crystal, symmetry, system, method, remark, result, experiment
LaH2F, No. 191, -, PBEsol, -, bulk modulus 60 GPa, -
TlF (thallium(I) fluoride), No. 225, -, LDA, -, average electron effective mass 0.26 m0, -
W3Ge2Si4, No. 42, +2.4% uniaxial strain along [010], PBE, -, theoretical E_gap 0.00 eV, -
AuCoErB2, No. 119, -, MACE-MPA-0 (machine-learned potential), -, formation energy from the elements -0.27 eV/atom, -
NaHF2, R-3m, -, PBEsol, without LO-TO splitting, top zone-centre optical mode 1845 cm-1, "highest zone-centre phonon 1500 cm⁻¹ (A2u, HF2 asymmetric stretch, broad band, vibrational and neutron spectroscopy)"
Au2PbS3, Cc, "+1% uniaxial strain along [010], other dimensions held", PET-OMat-S (machine-learned potential), doubtful, total energy per atom referenced to zero strain 0.112 meV atom⁻¹; uniaxial stress σ (positive in tension) 0.116 GPa, -
ordered CuIn0.5Al0.5Se2, No. 82, -, revPBE, doubtful: it includes the strain energy of another functional's geometry, formation energy from the elements -0.48 eV/atom, -
MnFeNi6, Fm-3m, -, r2SCAN, -, average DOS within approximately ±0.2 eV of the Fermi level 0.449 states/eV per atom; spin polarization P close to the Fermi level -37.78 %; G_Hill 106.3 GPa; VRH Young's modulus 271.2 GPa; elastic modulus C11 285.7 GPa; elastic modulus C12 159.1 GPa, -
BiSbSeTe2, -, "atomically thin sheet, +1% biaxial strain in its plane", HSEsol, -, theoretical E_gap 0.97 eV, -
β-mercury sulfide, No. 216, -, HSE06, -, theoretical E_gap 0.43 eV, "HgS (F-43m): optical gap 0.54 eV (film, absorption edge from transmission and reflection)"
In2Ga2Se3Te, P3m1, +0.5% biaxial strain in the (0001) plane, PBE+D3(BJ), -, total energy per atom referenced to zero strain 0.291 meV atom⁻¹; average in-plane stress (tensile positive) 0.397 GPa, -
B2 NiAl, Pm-3m, -0.8% biaxial strain in the (110) plane, EAM (force field), -, lowest ω_opt(Γ) (< 0 if imaginary) 320.8 cm-1, -
HfI4 (hafnium tetraiodide), No. 13, -, PBE+D3(BJ), -, mean first-shell distance at the I site 2.858 angstrom, -
Hf2ZrSnO8, P1, "+2.4% uniaxial strain along [001], other dimensions held", r2SCAN, -, theoretical minimum direct band gap 4.239 eV, -
rhombohedral BiFeO3, R3c, at 1.5 GPa, r2SCAN, -, largest local magnetic moment (spin contribution) 3.967 μ_B, "BiFeO3 (R3c) at ambient pressure: ordered moment 3.8 μB (for Fe, approximate)"
Cu2Si, No. 194, at 6 GPa, r2SCAN, -, unit-cell edge length a 4.013 angstrom; cell length c 5.080 angstrom; D_calc 7.273 g/cm³; avg. NN distance rNN 2.391 angstrom; mean first-shell distance at the Cu site 2.587 angstrom, -